CuNiO2 (space group C2/c) by MS-PBEl → magnetic moment 0.25 μ_B/atom
MoCrSb4 (space group Cm), biaxial ε_∥ = +2.4%, (001) plane by HISS → magnetic moment 0.00 μ_B/atom
Sc4Fe2O (space group I4/mmm) by OFR2 → magnetic moment 0.33 μ_B/atom
Sr3Ni2O5 (space group Cmmm) by DFT-LDA → magnetic moment 0.05 μ_B/atom
Co4Pd (space group R-3m) by HSE06 hybrid DFT → magnetic moment 1.59 μ_B/atom
rutile VO2 (space group P42/mnm), under +3% shear between [001] and [100] by BEEF-vdW → magnetic moment 0.33 μ_B/atom
W2MnPd9 (space group P4/mmm) by DFT-LDA → magnetic moment 0.41 μ_B/atom
Ti2Nb2AgCu5 (space group P4mm) by WC → magnetic moment 0.05 μ_B/atom
Ni2SiO4 (space group Fd-3m), biaxial ε_∥ = +3%, (001) plane by TASK → magnetic moment 0.57 μ_B/atom
UAs2 (space group Pnma), biaxial ε_∥ = +2.4%, (100) plane by DFT (PBEsol) → magnetic moment 0.66 μ_B/atom
VMnFeGa (space group F-43m), under uniaxial strain of +2.4% in the [111] direction by MS-B86bl (remark: doubtful) → magnetic moment 0.25 μ_B/atom; vs expt.: unstrained VMnFeGa (alloy, disordered L2_1-type Heusler, Fe/Mn mixed 50:50, Fm-3m): saturation moment per atom = 0.23 μB (5 K, isothermal magnetization)
Mn4GaPb3 (space group R3) by DFT (PBEsol) → magnetic moment 1.35 μ_B/atom
V2Cr3Ru (space group R-3m), constrained to the Ta2Cr3Ru lattice by DFT (PBEsol) → magnetic moment 0.18 μ_B/atom
Co2AlInO8 (space group P-1), spins alternating (010) planes by DFT (PBEsol) → magnetic moment 0.01 μ_B/atom
KCoBr3 (space group P63/mmc), spins ferromagnetic by PBEsol+SOC → magnetic moment 0.60 μ_B/atom
L12 Fe3Ga (space group Pm-3m), under uniaxial strain of +1.5% in the [111] direction by DFT-LDA → magnetic moment 1.62 μ_B/atom
Mn4Al4Si3Ge (space group I4mm), spins ferromagnetic by r2SCAN meta-GGA → magnetic moment 0.73 μ_B/atom
MgNi8 (space group I4/mmm), spin-polarized, FM by DFT (PBEsol) → magnetic moment 0.40 μ_B/atom
RuFeCoGa (space group F-43m) by DFT (PBEsol) → magnetic moment 1.07 μ_B/atom
IrNi4Ag3 (space group P3m1) by DFT (PBEsol) → magnetic moment 0.36 μ_B/atom
delafossite SmCuO2 by HSE06 hybrid DFT → magnetic moment 1.25 μ_B/atom
TaWIr3Co3 (space group Amm2), at 5 GPa by DFT (PBEsol) → magnetic moment 0.02 μ_B/atom
UPSe (space group P4/nmm), +2.4% uniaxial strain along [001] by rMS-RPBEl → magnetic moment 0.74 μ_B/atom; vs expt.: unstrained UPSe (I4/mmm): saturation moment per atom = 0.3433 μB (5 K, spontaneous moment from easy-axis magnetisation)
CaCo3CuB (space group P6/mmm) by r2SCAN meta-GGA → magnetic moment 0.46 μ_B/atom
RuPd3Co2Si3 (space group Amm2) by BEEF-vdW → magnetic moment 0.25 μ_B/atom
Co2NiSi2 (space group P3m1) by OFR2 → magnetic moment 0.28 μ_B/atom
stannite Cu2MnSnS4 by DFT (PBEsol) → magnetic moment 0.60 μ_B/atom; vs expt.: saturation moment per atom = 0.5875 μB (in a saturating field, 1.4 K, vibrating-sample magnetometry)
Rh4Au2Ni5 (space group P-1), constrained to the Co2Rh4Ni5 lattice by r2SCAN meta-GGA (remark: doubtful) → magnetic moment 0.55 μ_B/atom
Au2CoSn (space group F-43m) by optB88-vdW → magnetic moment 0.30 μ_B/atom
CrIr3 (space group Pm-3m), under uniaxial strain of +0.75% in the [111] direction by DFT (PBEsol) → magnetic moment 0.28 μ_B/atom
Sc5CoGa4 (space group P4/mmm), biaxial ε_∥ = -2%, (001) plane by DFT (PBEsol) → magnetic moment 0.06 μ_B/atom
W2MoVTe8 (space group P3m1) by HSE06 hybrid DFT → magnetic moment 0.08 μ_B/atom